Q: What does DFT (LDA) give for Ir2Ni [Cmcm]?
A: The density of states within about 0.2 eV of the Fermi level is 1.182 states/eV per atom.

Q: What does WC give for Ni2RhAl3 [P3m1, no. 156]?
A: The density of states within about 0.2 eV of the Fermi level is 0.571 states/eV per atom.

Q: What does r²SCAN-L give for Sr2Ag3GaSn4 [P-4m2] (remark: doubtful)?
A: The density of states within about 0.2 eV of the Fermi level is 0.398 states/eV per atom.

Task: estimate the DFT-PBEsol result for V2Hf2C3 [R3m, no. 160].
Answer: density of states within about 0.2 eV of the Fermi level 0.534 states/eV per atom

Task: estimate the vdW-DF3-opt1 result for HfZrSnTe6 [P3m1, no. 156] (+1.6% biaxial strain parallel to (11-20)).
Answer: density of states within about 0.2 eV of the Fermi level 0.298 states/eV per atom

Task: estimate the DFT (r2SCAN) result for TaFeNi2 [P4/mmm].
Answer: density of states within about 0.2 eV of the Fermi level 0.505 states/eV per atom, mean Fermi velocity 2.490 10⁵ m/s, spin polarisation near the Fermi level -91.26 %, largest spin moment on one atom 1.519 μB and energy relative to the Amm2 structure 14.49 meV/atom

Q: What does HSEsol+SOC give for MgHfPtZn [P42/mmc]?
A: The density of states within about 0.2 eV of the Fermi level is 0.310 states/eV per atom.

Q: What does DFT (r2SCAN) give for Fe5Al3 [Cmmm, no. 65] (under uniaxial strain of -1.5% in the [001] direction) (remark: doubtful: it relaxed to a cell whose proportions differ from the given one's by over 8%)?
A: The density of states within about 0.2 eV of the Fermi level is 0.734 states/eV per atom, the spin polarisation near the Fermi level is -46.56 %, the largest spin moment on one atom is 2.740 μB, the energy relative to the unstrained cell is 2.109 meV/atom and the uniaxial stress, positive in tension is -2.988 GPa.

Task: estimate the hybrid DFT (HSE06) result for CuNiSn [P-62m, no. 189] (lattice fixed to that of PdNiSn).
Answer: density of states within about 0.2 eV of the Fermi level 0.389 states/eV per atom

Task: estimate the DFT-PBEsol result for Nb2Pd7 [C2/m, no. 12] (remark: doubtful: it relaxed to a cell whose proportions differ from the given one's by over 8%).
Answer: density of states within about 0.2 eV of the Fermi level 0.629 states/eV per atom

Task: estimate the DFT-PBEsol result for TiW2Al6 [C222, no. 21] (at a pressure of 6 GPa).
Answer: density of states within about 0.2 eV of the Fermi level 0.778 states/eV per atom

Q: What does DFT (LDA) give for TiP-type HfAs (+1% biaxial strain parallel to (0001))?
A: The density of states within about 0.2 eV of the Fermi level is 0.280 states/eV per atom, the energy relative to the unstrained cell is 2.040 meV/atom and the mean in-plane stress, positive in tension is 1.839 GPa.

Q: What does DFT (r2SCAN) give for PdIn2F5 [P4/mmm, no. 123] (+1% biaxial strain parallel to (001))?
A: The density of states within about 0.2 eV of the Fermi level is 0.065 states/eV per atom, the energy relative to the unstrained cell is -0.065 meV/atom and the mean in-plane stress, positive in tension is 0.408 GPa.

Q: What does PBEsol+SOC give for Mn3Si [Pm-3n]?
A: The density of states within about 0.2 eV of the Fermi level is 1.408 states/eV per atom, the largest spin moment on one atom is 0.575 μB and the largest orbital moment on one atom, in size is 0.010 μB.
In the lab, Mn3Si (Heusler type, Fm-3m) shows an ordered moment of 0.2 μB (for Mn, Mn II site, approximate).

Task: estimate the LDA+SOC result for bcc Fe [Im-3m] (-1.6% uniaxial strain along [111]).
Answer: density of states within about 0.2 eV of the Fermi level 1.023 states/eV per atom, largest spin moment on one atom 1.991 μB and largest orbital moment on one atom, in size 0.046 μB
In the lab, unstrained Fe (α, Im-3m) shows an ordered moment of 2.175 μB (for Fe, 300 K, spin moment).

Q: What does DFT-PBEsol give for Au6InGe [I4/mmm]?
A: The density of states within about 0.2 eV of the Fermi level is 0.302 states/eV per atom.

Task: estimate the mTASK result for Co2InAg3Cu4 [Amm2, no. 38].
Answer: density of states within about 0.2 eV of the Fermi level 0.398 states/eV per atom, spin polarisation near the Fermi level -29.89 % and largest spin moment on one atom 2.068 μB

Q: What does DFT (LDA) give for W3S2 [I4/mmm, no. 139]?
A: The density of states within about 0.2 eV of the Fermi level is 0.737 states/eV per atom.

Task: estimate the rev-vdW-DF2 result for MnNiS2 [P-4m2, no. 115].
Answer: density of states within about 0.2 eV of the Fermi level 0.587 states/eV per atom and mean Fermi velocity 2.864 10⁵ m/s

Task: estimate the r²SCAN+D3(BJ)+SOC result for Nb4W5 [I4/mmm, no. 139].
Answer: density of states within about 0.2 eV of the Fermi level 0.564 states/eV per atom

Q: What does TM give for LaNi2Ga [P63/mmc]?
A: The density of states within about 0.2 eV of the Fermi level is 0.782 states/eV per atom.

Task: estimate the DFT (r2SCAN) result for Ni2Ag2In5Bi [P3m1, no. 156].
Answer: density of states within about 0.2 eV of the Fermi level 0.455 states/eV per atom

Task: estimate the PBEsol+SOC result for Fe2CoB2 [P4/mbm, no. 127].
Answer: density of states within about 0.2 eV of the Fermi level 0.925 states/eV per atom, largest spin moment on one atom 1.610 μB and largest orbital moment on one atom, in size 0.034 μB

Q: What does rev-vdW-DF2+SOC give for MnFeGe [Pmmn, no. 59] (at a pressure of 8 GPa)?
A: The density of states within about 0.2 eV of the Fermi level is 0.628 states/eV per atom, the largest spin moment on one atom is 2.699 μB and the largest orbital moment on one atom, in size is 0.059 μB.

Task: estimate the LAK result for Sr3Al2Ge2 [Immm, no. 71].
Answer: density of states within about 0.2 eV of the Fermi level 0.250 states/eV per atom

Q: What does DFT-PBEsol give for Fe6GaSn [P-6m2, no. 187]?
A: The density of states within about 0.2 eV of the Fermi level is 0.544 states/eV per atom, the spin polarisation near the Fermi level is -26.24 % and the largest spin moment on one atom is 2.165 μB.

Task: estimate the hybrid DFT (HSE06) result for Mg2Hf4CN [P-3m1, no. 164].
Answer: density of states within about 0.2 eV of the Fermi level 0.314 states/eV per atom

Task: estimate the DFT (r2SCAN) result for Co4Pd3Ir [Immm, no. 71] (remark: doubtful: the average over energy may be far from the value at the Fermi level itself, and can even change the other way).
Answer: density of states within about 0.2 eV of the Fermi level 0.737 states/eV per atom

Q: What does DFT (r2SCAN) give for RbRuS2 [C2/c, no. 15] (at a pressure of 1.5 GPa)?
A: The density of states within about 0.2 eV of the Fermi level is 0.673 states/eV per atom.

Q: What does rSCAN give for Rh5Ge [C2/m, no. 12] (+3% biaxial strain parallel to (001))?
A: The density of states within about 0.2 eV of the Fermi level is 1.210 states/eV per atom.

Task: estimate the BEEF-vdW result for Lu2RhCuGe4 [Amm2].
Answer: density of states within about 0.2 eV of the Fermi level 0.290 states/eV per atom

Task: estimate the rVV10 result for MnCo2Ge [Fm-3m, no. 225] (-2% biaxial strain parallel to (111)).
Answer: density of states within about 0.2 eV of the Fermi level 0.309 states/eV per atom, mean Fermi velocity 5.165 10⁵ m/s, spin polarisation near the Fermi level 98.42 % and largest spin moment on one atom 2.923 μB
Measurements on unstrained MnCo2Ge (Fm-3m) find an ordered moment of 3.25 μB (for Mn, XMCD).